## BiTaC2 (space group P3m1)
DFT-LDA results
electronic density of states near the Fermi level (within about 0.2 eV): 0.369 states/eV per atom

## orthorhombic O6 Sb1 Sn2 Ta1 (space group No. 25)
DFT (PBE) results
electronic density of states near the Fermi level (within about 0.2 eV): 0.226 states/eV per atom

## Sr2CoWO6 (space group #225)
DFT (PBEsol) results
electronic density of states near the Fermi level (within about 0.2 eV): 0.423 states/eV per atom
near-E$_{F}$ spin polarization: -97.49 %
largest atomic spin magnetic moment: 2.580 μ_B
experiment: Sr2CoWO6 (P21/c): ordered moment 2.35 μB (powder, for Co, 4 K, neutron diffraction)

## hexagonal Fe1 Mn1 Sn1 (space group No. 194)
DFT (PBEsol) results
electronic density of states near the Fermi level (within about 0.2 eV): 1.173 states/eV per atom
near-E$_{F}$ spin polarization: -43.46 %
largest atomic spin magnetic moment: 2.587 μ_B

## cubic nickel (Ni) (space group No. 225)
PW91 results
electronic density of states near the Fermi level (within about 0.2 eV): 1.662 states/eV per atom
average v$_{F}$: 2.838 10⁵ m/s
near-E$_{F}$ spin polarization: -79.26 %
largest atomic spin magnetic moment: 0.700 μ_B
experiment: ordered moment 0.62 μB (for Ni, neutron scattering)

## Cd2SSe (space group P4/nmm), at 1.5 GPa
rVV10 results
remark: doubtful
electronic density of states near the Fermi level (within about 0.2 eV): 0.112 states/eV per atom

## tetragonal Co1 Ni1 Si4 (space group No. 123), (001) plane strained biaxially by +3%
DFT (PBEsol) results
electronic density of states near the Fermi level (within about 0.2 eV): 0.179 states/eV per atom
average of the two in-plane principal stresses (tension taken as positive): 6.736 GPa

## trigonal Hf2 Mo1 N4 Zr1 (space group No. 156), external pressure of 5 GPa
RPBE results
electronic density of states near the Fermi level (within about 0.2 eV): 0.389 states/eV per atom

## tetragonal Hf1 N5 Nb2 Ta2 (space group No. 107)
SCAN results
electronic density of states near the Fermi level (within about 0.2 eV): 0.333 states/eV per atom

## rhombohedral Mn2 S1 Te1 (space group No. 166), +2.4% strain along the [0001] axis, no transverse cell relaxation
DFT (PBEsol) results
remark: doubtful
electronic density of states near the Fermi level (within about 0.2 eV): 0.264 states/eV per atom

## AgGaTe2 (space group P4/mmm), at 1 GPa
optB86b-vdW results
electronic density of states near the Fermi level (within about 0.2 eV): 0.466 states/eV per atom
average v$_{F}$: 8.048 10⁵ m/s

## hexagonal Ag2 In1 (space group No. 194)
PW91 results
electronic density of states near the Fermi level (within about 0.2 eV): 0.260 states/eV per atom